PET-OMat-S (machine-learned potential) gives GaAlAs2 in P3m1 (-1.6% biaxial strain in the (0001) plane) (remark: without LO-TO splitting) a maximum zone-center phonon frequency (no LO-TO splitting) of 358 cm-1.
LDA predicts that LiAgPtSn in F-43m (remark: without LO-TO splitting) has a maximum zone-center phonon frequency (no LO-TO splitting) of 348 cm-1.
PBE gives ordered AlAs0.75Sb0.25 in R3m (+1% biaxial strain parallel to (0001)) (remark: without LO-TO splitting) a maximum zone-center phonon frequency (no LO-TO splitting) of 362 cm-1.
PBE gives wurtzite GaAs (+1% biaxial strain parallel to (10-10)) (remark: without LO-TO splitting) a maximum zone-center phonon frequency (no LO-TO splitting) of 254 cm-1. As measured, GaAs (P63mc) has a highest zone-centre phonon of 267 cm⁻¹ (nanostructure, Raman scattering at room temperature).
MACE-MPA-0 (machine-learned potential) gives In3PAs2 in I-4m2 (remark: without LO-TO splitting) a maximum zone-center phonon frequency (no LO-TO splitting) of 293 cm-1.
PET-OMAD-S (machine-learned potential) gives an atomically thin sheet of MoSSe (biaxial strain ε_∥ = -2%) (remark: without LO-TO splitting) a maximum zone-center phonon frequency (no LO-TO splitting) of 429 cm-1.
PET-MAD-S 1.6 (machine-learned potential) gives ordered In2S1.5Se1.5 in R32 (remark: without LO-TO splitting) a maximum zone-center phonon frequency (no LO-TO splitting) of 292 cm-1.
PET-OMat-S (machine-learned potential) gives VNi2 in I4/mmm (remark: without LO-TO splitting) a maximum zone-center phonon frequency (no LO-TO splitting) of 268 cm-1.
PET-MAD-S 1.6+D3(BJ) (machine-learned potential) predicts that PbGeSi4N8 in F-43m (remark: without LO-TO splitting) has a maximum zone-center phonon frequency (no LO-TO splitting) of 1019 cm-1.
r²SCAN gives ordered Hf0.75Zr0.25O2 in P-42m (remark: without LO-TO splitting) a maximum zone-center phonon frequency (no LO-TO splitting) of 729 cm-1.
MACE-MPA-0 (machine-learned potential) predicts that Hf5CP4 in R-3m (remark: without LO-TO splitting) has a maximum zone-center phonon frequency (no LO-TO splitting) of 432 cm-1.
MACE-MPA-0 (machine-learned potential) predicts that InBNSb in P3m1 (remark: without LO-TO splitting) has a maximum zone-center phonon frequency (no LO-TO splitting) of 633 cm-1.
PBEsol gives xenotime-type ScPO4 (remark: without LO-TO splitting) a maximum zone-center phonon frequency (no LO-TO splitting) of 1055 cm-1.
PBEsol predicts that Pb2HfTiO6 in Pmm2 (remark: without LO-TO splitting) has a maximum zone-center phonon frequency (no LO-TO splitting) of 721 cm-1.
r²SCAN gives NiAs-type TiAs in P63/mmc (-0.8% biaxial strain parallel to (0001)) (remark: without LO-TO splitting) a maximum zone-center phonon frequency (no LO-TO splitting) of 274 cm-1.
rVV10 predicts that Au5HCl4 in I4/mmm (remark: without LO-TO splitting) has a maximum zone-center phonon frequency (no LO-TO splitting) of 211 cm-1.
PET-OMat-S (machine-learned potential) gives Hg2ZnTe3 in C2 (+2% biaxial strain parallel to (100)) (remark: without LO-TO splitting) a maximum zone-center phonon frequency (no LO-TO splitting) of 180 cm-1.
SevenNet-l3i5+D3(BJ) (machine-learned potential) gives ordered InSe0.5S0.5 in R3m (remark: without LO-TO splitting) a maximum zone-center phonon frequency (no LO-TO splitting) of 263 cm-1.
PBEsol predicts that Au2In3 in C2/m (remark: without LO-TO splitting) has a maximum zone-center phonon frequency (no LO-TO splitting) of 142 cm-1.
PBEsol gives InGaSb2 in P3m1 (+2% uniaxial strain along [11-20], other dimensions held) (remark: without LO-TO splitting) a maximum zone-center phonon frequency (no LO-TO splitting) of 201 cm-1.
PBEsol gives CdHgSeTe in P3m1 (remark: without LO-TO splitting) a maximum zone-center phonon frequency (no LO-TO splitting) of 174 cm-1.
PET-OMat-S (machine-learned potential) gives MgCdSSe in R3m (uniaxial strain ∥ [0001]: +1.2%) (remark: without LO-TO splitting) a maximum zone-center phonon frequency (no LO-TO splitting) of 317 cm-1.
MEAM (force field) gives L12 MnNi3 in Pm-3m (remark: without LO-TO splitting) a maximum zone-center phonon frequency (no LO-TO splitting) of 318 cm-1.
MACE-MPA-0+D3(BJ) (machine-learned potential) gives BaCaHfTiO6 in F-43m (remark: without LO-TO splitting) a maximum zone-center phonon frequency (no LO-TO splitting) of 827 cm-1.